Co2 Ga1 Nb2 Sb1 (space group I-42d, no. 122) / r²SCAN / energy spacing of the two uppermost valence bands: 0.00 eV
Ca1 Mn1 Te2 (space group P-3m1, no. 164) / r2SCAN+rVV10 / modulus of rigidity: 27.2 GPa / modulus of elasticity in tension: 68.7 GPa / Poisson coefficient: 0.26 / calculated density: 5.16 g/cm^3 / inverse volume compressibility: 48.3 GPa / universal anisotropy index A^U: 0.53
Na3Fe5O9 (space group C2/c) / r2SCAN+U / V/N: 12.6 Å3/atom [measured: volume 12.59 Å³/atom (diffraction)]
Mg3Pt12Ge (space group P4/mmm) / r²SCAN / maximum ρλ over the transport axes: 14.4 ×10⁻¹⁶ Ω m²
Fe5Nb(PO4)6 (space group P1) / HSE / largest magnitude of the magnetisation integrated over one Fe-centred atomic sphere: 4.06 μ_B
Ba3 Cl2 Er2 O5 (space group I4/mmm, no. 139) / r²SCAN / mn* parallel to the (001) plane: 0.51 m0 / electron mass parallel to the c-axis: 0.90 m0
Th6Mn23-type Zr6Fe23 / r²SCAN / avg. Bader charge (Zr): 1.36 e / avg. Bader charge (Fe): -0.35 e
Ga1 In1 Zn4 (space group F-43m, no. 216) / r²SCAN / plasma frequency: 9.72 eV / root-mean-square Fermi velocity: 13.8 ×10⁵ m/s / ρ0 × λ: 7.47 ×10⁻¹⁶ Ω m²
Hf1 Mg1 Sc2 (space group R-3m, no. 166) / r²SCAN / maximum ρλ over the transport axes: 430 ×10⁻¹⁶ Ω m²
Ge3 Se4 Sn1 (space group Pmn2_1, no. 31) / r2SCAN+rVV10 shifted to the HSE06 gap / refractive index extrapolated to infinite wavelength: 2.94 / ε_inf: 8.64 / n(589 nm): 3.47 / long-wavelength birefringence: 0.734 / refractive-index anisotropy at 589 nm: 1.325 / direct optical absorption onset E_onset at 1 μm⁻¹: 1.76 eV
Ir1 Sn3 Sr1 (space group I4mm, no. 107) / r²SCAN / NN Ir–Sn separation: 2.55 Å / NN Sr–Sn separation: 3.52 Å
Cl2 F1 Ge1 Rb1 (space group P2_1/m, no. 11) / r2SCAN+rVV10 / V/N: 29.1 Å3/atom
Al4 Cu7 Zn1 (space group P-1, no. 2) / r²SCAN / avg. Bader charge (Cu): -0.75 e / avg. Bader charge (Zn): -0.13 e / avg. Bader charge (Al): 1.35 e
F6 Pd1 Y1 (space group P-1, no. 2) / HSE / largest magnitude of the magnetisation integrated over one Pd-centred atomic sphere: 0.64 μ_B / largest magnitude of the magnetisation integrated over one F-centred atomic sphere: 0.10 μ_B
Ga4 Mg1 Mn1 Se8 (space group P-4, no. 81) / r2SCAN+rVV10 / mean Mn spin magnetic moment including the spin polarization it induces: 5 μ_B
Li2MnBr6 (space group P-31m) / r2SCAN+U+rVV10 / total magnetic moment per atom: 0.33 Bohr magnetons per atom
La2 O10 Te2 W1 (space group C2/c, no. 15) / r²SCAN / electron effective mass at 21° from the a axis: 2.5 m0 / electron m* (∥ b): 4.7 m0 / effective mass of electrons at an angle of 21° to the normal of the ab plane: 5.0 m0
Cs3Pd2Br7 (space group I4/mmm) / HSE / largest magnitude of the magnetisation integrated over one Pd-centred atomic sphere: 0.91 μ_B
Ba1 Ga2 In2 Mg1 (space group P-3m1, no. 164) / r²SCAN / avg. Bader charge (Ba): 1.20 e / avg. Bader charge (Mg): 1.42 e / avg. Bader charge (In): -0.58 e / avg. Bader charge (Ga): -0.73 e
Bi1 Ca1 N1 O5 (space group Imm2, no. 44) / r2SCAN+rVV10 / Bi quadrupolar coupling constant CQ (absolute value): 200 MHz / highest NQR transition frequency for Bi: 32.4 MHz / nitrogen electric field gradient (Vzz): -0.28 ×10²¹ V/m² / N quadrupolar asymmetry parameter ηQ: 0.13 / N quadrupolar coupling constant CQ (absolute value): 0.136 MHz / highest NQR transition frequency for N: 0.107 MHz
SrRuO3 (space group P63mc) / r²SCAN / distance to the convex hull: 95 meV per atom / cohesive energy (E_coh): 5.28 eV per atom / calculated density: 5.74 g/cm^3 [measured: SrRuO3 (orthorhombic perovskite, Pnma): density 6518 kg/m³]
TmTc2 (space group P63/mmc) / r²SCAN / ε2^inter(3 eV): 18 / ε2^inter(5 eV): 8.2
LaRu2SbN (space group Cmcm) / r²SCAN / formation energy per atom: -0.65 eV per atom
Ag1 La3 Se7 Si1 (space group P6_3, no. 173) / r²SCAN / in-plane (ab) hole effective mass: 1.3 m0 / hole mass parallel to the c-axis: 3.8 m0